Simulation summary

| compound | symmetry | system | lab value | functional | remark | result |
|---|---|---|---|---|---|---|
| Pd3Ag5 | Cmmm | neutral vacancy on the palladium sublattice (V_Pd) (next to 10 Ag and 2 Pd), supercell of 32 atoms, under silver-rich conditions | - | PET-MAD-S 1.6 (machine-learned potential) | - | formation energy 0.79 eV |
| BaPdGe2 | R-3m | neutral vacancy on the palladium sublattice (V_Pd), 52-atom host supercell | - | BEEF-vdW | - | density of states within about 0.4 eV of the Fermi level 0.344 states/eV per atom |
| (10-11)-oriented MgBe2N2 surface | P-3m1 | d_slab = 13.6 Å | - | r2SCAN+D3(BJ)-ATM | - | theoretical smallest direct gap 3.184 eV |
| Ta3InB2 | P6_3/mmc | hafnium at the tantalum position (Hf_Ta) (3-fold site), 1 of 18 replaced | - | DFT-LDA | - | density of states within about 0.4 eV of the Fermi level 0.299 states/eV per atom |
| V6Cr5Al | Immm | - | - | DFT (PBEsol) | - | density of states within about 0.4 eV of the Fermi level 0.908 states/eV per atom; shear modulus (Hill average) 68.87 GPa; Young's modulus (Hill average) 187.2 GPa; Poisson's ratio (Hill average) 0.359 |
| SnWMoS6 | - | neutral Sn-on-S antisite (next to 2 Mo and 1 W) in a sheet, 27-atom cell | - | HSE06 hybrid DFT | - | theoretical widest gap near the Fermi level 0.253 eV; theoretical gap between filled and empty levels 0.000 eV |
| ordered Sn0.5Si0.5 | P2_1 | - | - | HSE06 hybrid DFT | - | density 5.052 g/cm³; mean distance to the nearest neighbour 2.491 Å; lattice constant a 6.152 Å; lattice constant b 7.562 Å; lattice constant c 6.224 Å; β of the conventional cell 90.35 ° |
| D022 Pd3In | - | zirconium at the indium position (Zr_In), 1 of 8 replaced | - | HSE06 hybrid DFT | - | density of states within about 0.4 eV of the Fermi level 0.276 states/eV per atom |
| (100)-oriented Ir3Rh surface | I4/mmm | d_slab = 9.5 Å | - | HSE06 hybrid DFT | - | theoretical band gap 0.00 eV |
| NiAgCu4 | P-3m1 | (11-20) surface, 7.8 Å film | - | DFT (PBEsol) | - | work function 4.47 eV |
| Ti4AuGa3 | P4/mmm | - | - | DFT (PBEsol) | - | density of states within about 0.4 eV of the Fermi level 0.782 states/eV per atom |
| Ca2CuFeO3S | - | (100) film, about 8 Å thick, with Al for the outermost Fe | - | HSE06 hybrid DFT | - | largest spin moment on one atom 4.003 μB |
| La4Ti3O12 | R-3 | - | band gap 3.95 eV (powder, diffuse reflectance onset) | r2SCAN+D3(BJ)-ATM | - | theoretical widest gap near the Fermi level 3.436 eV; theoretical gap between filled and empty levels 3.436 eV |
| La2PtGe3 | Pmm2 | calcium at the lanthanum position (Ca_La) (next to 8 Ge and 4 Pt), 1 of 8 replaced | - | HSE06 hybrid DFT | - | density of states within about 0.4 eV of the Fermi level 0.314 states/eV per atom |
| (11-20)-oriented CsScS2 surface | P6_3/mmc | d_slab = 7.7 Å | - | HISS | - | theoretical band gap 3.69 eV |
| Zr4C2PSe | P-6m2 | - | - | HSE06 hybrid DFT | - | theoretical band gap 0.00 eV |
| CdSnZn2Te4 | C2/m | - | - | r2SCAN meta-GGA | - | shortest distance between two atoms 2.867 Å |
| MoRu4Ni3 | Pmm2 | Mn substituting for Ru (next to 4 Mo, 4 Ni and 4 Ru), 1 in 16 | - | DFT (PBEsol) | - | density of states within about 0.4 eV of the Fermi level 1.177 states/eV per atom; spin polarisation near the Fermi level 1.16 %; net spin moment of the cell 0.957 μB; largest spin moment on one atom 1.262 μB |
| (100)-oriented LaRuAsO surface | P4/nmm | d_slab = 6.1 Å | - | HSE06 hybrid DFT | - | work function 3.64 eV |
| CaPtPdGa2 | P4/nmm | neutral gallium on the calcium site (Ga_Ca), 30-atom host supercell | - | r2SCAN meta-GGA | - | density of states within about 0.4 eV of the Fermi level 0.398 states/eV per atom |
| HfZrS2Se2 | Pm | - | - | optB88-vdW | - | hole mass (harmonic mean over directions) 0.310 m_e |
| NbVO5 | P21/m | (010) surface, 3.7 Å film | - | r2SCAN+D3(BJ) | - | electron affinity 4.84 eV |
| (0001)-oriented PtNi2Cu3 surface | R-3m | d_slab = 12.5 Å | - | r2SCAN+rVV10 | - | magnetic moment 0.25 μB per atom |
| SnSi5 | Cmc2_1 | indium at the silicon position (In_Si) (site 2 of 5), 1 of 30 replaced | - | HSE06 hybrid DFT | - | density of states within about 0.4 eV of the Fermi level 0.076 states/eV per atom |
| Cs2KRbMg2Cd2Sb4 | Fmm2 | - | - | SCAN | - | hole mass (harmonic mean over directions) 0.385 m_e; energy of mixing from CsRbMgCdSb2 and CsKMgCdSb2 in the Pmm2 structure -0.107 meV/atom |
| Pd2AuZn3 | P4/mmm | silver at the palladium position (Ag_Pd), doped with 12.5% silver | - | OFR2 | - | density of states within about 0.4 eV of the Fermi level 0.318 states/eV per atom |
| La3Zn2Al | P4/mmm | - | - | DFT (PBEsol) | - | elastic constant C33 70.65 GPa; elastic constant C44 38.75 GPa; Poisson's ratio (Hill average) 0.285; longitudinal speed of sound in a polycrystal 3.734 km/s; transverse speed of sound in a polycrystal 2.046 km/s; elastic Debye temperature 230.8 K |
| (100)-oriented Mn3Ni surface | I4/mmm | d_slab = 5.2 Å | - | DFT (PBEsol) | doubtful | surface energy 3.15 J/m² |
| (11-20)-oriented V2GaC surface | P6_3/mmc | d_slab = 7.3 Å | - | r2SCAN+SOC | - | work function 3.79 eV |
| Zr4Co7Ge3Si3 | R3m | neutral Si-on-Co antisite (6-fold site), 34-atom cell, from the pure elements | - | PET-OMat-S (machine-learned potential) | - | formation energy 2.02 eV |
| (101)-oriented ThCr2Si2-type SrRh2As2 surface | - | d_slab = 19.1 Å | - | HISS | doubtful: it includes the strain energy of another functional's geometry | surface energy 0.77 J/m² |
| TiNi2Sn | Fm-3m | (110) surface, 8.5 Å film | - | WC | - | work function 4.16 eV |